DFT results

Crystal & Symmetry & System & Functional & Remark & Result & measured \\
\hline
RuIr2Ge & Fm-3m & - & DFT-PBEsol & - & lowest optical phonon at the zone centre (negative if imaginary) -104.2 cm⁻¹ & - \\
Ca2CdPSb & Cmc21 & +0.5% uniaxial strain along [100] & DFT-r2SCAN & - & volume 27.1 Å³/atom & - \\
Fe & No. 225 & - & DFT-r2SCAN & doubtful & volume 12.1 Å³/atom & volume 11.58 Å³/atom (diffraction) \\
chromium silver zinc selenide (Cr₄AgZnSe₈) & No. 216 & - & PBEsol+SOC & - & net magnetic moment 0.79 μB/atom & - \\
PbRhSc₃SiY₃ & No. 174 & -3.6% (0001) biaxial strain, out-of-plane dimension fixed & DFT-PBEsol & - & calculated band gap 0.00 eV & - \\
lithium ruthenium carbide (LiRu₃C) & No. 221 & - & SevenNet-l3i5 (machine-learned potential) & - & longitudinal speed of sound in a polycrystal 6.076 km/s; transverse speed of sound in a polycrystal 2.229 km/s; elastic Debye temperature 322.3 K & - \\
kesterite Cu₂S₄SnZn & - & biaxially strained by +1.6% in the (110) plane & MS2 & - & calculated band gap 0.37 eV & - \\
ordered PbS₀.₅Te₀.₅ & No. 10 & - & DFT-HSE06 & - & energy relative to the C2/m order 50.70 meV/atom & - \\